compound; space group; functional; result; experiment
potassium lutetium tetrafluoride; I4₁/a; GGA-PBE; "volumetric mass density 5.09 g/cm3; energy relative to competing phases 62 meV per atom; cohesive energy per atom 5.20 eV atom⁻¹"; KLuF4 (phase not stated): density 5.2 g/cm³
RbAu₄Sn₂; I422; r²SCAN; ΔEf -0.14 eV atom⁻¹; -
NbWS₄; Pm; r2SCAN+rVV10; magnetic moment 0.00 μ_B/atom; -
CrFeBe₄; F-43m; r²SCAN; "largest atom-resolved magnetic moment 2.34 Bohr magnetons; magnetisation μ0M 0.00 T; modulus of the electron spin polarization P(EF) 0.0 %; energy advantage of parallel spin alignment over the best alternative arrangement -21 meV per magnetic atom"; -
CsHgMnCl5; Imma; r2SCAN+rVV10; ΔEf -1.53 eV atom⁻¹; -
Be2SeS; I-42d; HSEsol; V/N 15.4 A^3/atom; -
Rb₂LiCrI₆; P-3m1; r2SCAN+rVV10; "volumetric mass density 4.42 g/cm3; energy relative to competing phases 11 meV per atom; cohesive energy per atom 2.79 eV atom⁻¹"; -
RbCuHfS₃; Cmcm; r2SCAN+rVV10; ΔEf -1.49 eV atom⁻¹; -
In2Si2O7; C2/m; r²SCAN; "volumetric mass density 5.01 g/cm3; energy relative to competing phases -21 meV per atom; cohesive energy per atom 5.60 eV atom⁻¹"; density 5112 kg/m³
nickelic oxide; R-3; r2SCAN+U; "volumetric mass density 6.04 g/cm3; energy relative to competing phases 42 meV per atom"; Ni2O3 (phase not stated): density 4.83 g/cm³
Cs₃ScCl₆; Fm-3m; the RPA on the volume (on PBEsol's orbitals); RPA atomic volume 36.41 A^3/atom; volume 34.44 Å³/atom (293 K, diffraction)
Rh₂IrZn₅; Pnma; r2SCAN+rVV10; "volumetric mass density 11.28 g/cm3; energy relative to competing phases 24 meV per atom; cohesive energy per atom 3.82 eV atom⁻¹; total density of states (TDOS) at EF 0.28 per eV per atom"; -